First-principles data

Crystal, Space group, System, Theory, V/N [Å3/atom], experimental value
Si7C3Ge4, "Imm2, orthorhombic", at 2.5 GPa, GFN1-xTB (tight binding), 16.8, -
breithauptite (nickel antimonide), -, +1% biaxial strain in the (0001) plane, PET-MAD-S 1.6 (machine-learned potential), 17.3, unstrained NiSb (P63/mmc): volume 17.28 Å³/atom (diffraction)